We ran DFT-PBEsol on orthorhombic SnSi$_3$O$_8$ (space group Pmmm) and found that its V/N is 9.0 A^3/atom.
We ran rev-vdW-DF2 on tetragonal SbFeO$_3$ (space group P4mm) (remark: doubtful) and found that its directional harmonic mean hole mass ⟨1/m$_h$*⟩⁻¹ is 2.583 m_e.
We ran DFT-PBE on monoclinic LiYO2 (space group P21/c) (remark: doubtful) and found that its directional harmonic mean hole mass ⟨1/m$_h$*⟩⁻¹ is 1.453 m_e.
When orthorhombic SiAsCl (space group Ima2) (at 1 GPa) is calculated with PBE+D3(BJ), the directional harmonic mean hole mass ⟨1/m$_h$*⟩⁻¹ is 1.200 m_e.
When orthorhombic NiScSi$_3$ (space group Cmmm) is calculated with DFT-PBE, the ΔH$_f$ is -0.62 eV/atom.
We ran DFT-PBEsol on trigonal Cu$_5$Co$_6$Ru$_3$ (space group P3m1) (+1% uniaxial strain along [0001], other dimensions held) and found that its net magnetic moment μ is 0.55 Bohr magnetons per atom.
We ran MACE-MPA-0 (machine-learned potential) on trigonal Co$_3$MgO$_4$ (space group P3m1) (remark: not the ground state) and found that its Voigt–Reuss–Hill shear modulus is 47.45 GPa, its E$_{VRH}$ is 127.9 GPa, its elastic stiffness coefficient c$_{11}$ is 216.8 GPa, its elastic stiffness coefficient c$_{12}$ is 122.2 GPa, its elastic stiffness coefficient c$_{13}$ is 102.1 GPa and its elastic stiffness coefficient c$_{33}$ is 185.3 GPa.
When monoclinic Ni$_3$Pt$_3$Fe$_2$ (space group C2/m) (+1% biaxial strain in the (001) plane) is calculated with DFT-PBE, the first-shell Pt bond distance (max.) is 2.789 Å and the strain component in the direction normal to (001) is -0.777 %.
When InSb is calculated with r2SCAN+rVV10, the V/N is 34.8 A^3/atom. As measured, InSb (F-43m) has a volume of 33.98 Å³/atom (diffraction).
We ran MS2 on FeB-type TiSi (space group Pnma) and found that its density of states within about 0.2 eV of the Fermi energy is 0.279 states/eV per atom.
When szomolnokite (H$_2$FeSO$_5$) (space group C2/c) (+0.75% shear strain between [100] and [010]) is calculated with DFT-PBEsol (remark: not the ground state), the maximum site-projected spin moment is 3.505 Bohr magnetons, the elastic strain energy is 0.048 meV per atom and the shear stress is 0.187 GPa.
We ran DFT-PBEsol on monoclinic NbTaLu$_2$O$_8$ (space group P2) and found that its Lu-site bond length averaged over the 6 nearest neighbours is 2.277 Å.